formula & symmetry & case & method & remark & result & observed \\
\hline
BaHCl & P4/nmm & - & HSE06@PBE & - & calculated largest gap near EF 4.310 eV; calculated E_gap (HOMO-LUMO) 4.310 eV & - \\
cubic Tl₂SiF₆ & #225 & neutral missing F atom, 36-atom simulation cell & DFT (PBEsol) & - & calculated largest gap near EF 3.527 eV; calculated E_gap (HOMO-LUMO) 0.287 eV & - \\
cubic Zr₃Al(111) surface & #221 & 5.1 Å slab & DFT-LDA & - & DOS near EF (about ±0.2 eV) 1.996 states/eV per atom & - \\
monoclinic ordered Ge₁.₅Si₁.₅N₄ & #5 & - & HSE06@PBE & - & calculated largest gap near EF 4.226 eV; calculated E_gap (HOMO-LUMO) 4.226 eV & - \\
NbSb3O10 & Cm & - & DFT (PBE) & doubtful: it includes the strain energy of another functional's geometry & enthalpy of mixing ΔH_mix from the Cmcm end members Sb₂O₅ and Nb₂O₅ 8.049 meV atom⁻¹ & - \\
rhombohedral ZrVC₂(112̄0) surface & #166 & 6.2 Å slab & DFT-LDA & - & DOS near EF (about ±0.2 eV) 0.437 states/eV per atom & - \\
Na3AgI4 & P-43m & - & PET-OMat-S (machine-learned potential) & - & shear modulus (VRH average) 2.14 GPa; isotropic Young's modulus in the Voigt–Reuss–Hill (VRH) scheme 6.10 GPa; highest Γ-point phonon frequency of the simulation cell 151.9 cm⁻¹; enthalpy of mixing ΔH_mix from the F4̄3m end members AgI and NaI 3.644 meV atom⁻¹ & - \\
quartz-type GeO₂ & - & - & rigid-ion Morse (force field) & - & volume per atom 16.6 Å3/atom & volume = 13.54 Å³/atom (298 K, diffraction) \\
1T-TiTe2 & P-3m1 & sheet, 2 layers & PBE+D3(BJ) & - & average nearest-neighbour interatomic distance 2.749 Å; z_max − z_min of the atomic positions 9.975 Å; average layer-to-layer distance 6.455 Å & - \\
hexagonal ScAuSi & #187 & Ti-on-Sc substitution (site 1 of 2), 25% Ti doping & r2SCAN meta-GGA & - & DOS near EF (about ±0.4 eV) 0.304 states/eV per atom & - \\
monoclinic In₃GaSbN₃ & #6 & - & DFT (PBEsol) & - & DOS near EF (about ±0.4 eV) 0.220 states/eV per atom & - \\
C14 Laves phase LuOs₂ & - & - & r2SCAN meta-GGA & - & calculated band gap 0.00 eV & band gap = 0 eV (a metal, no gap) \\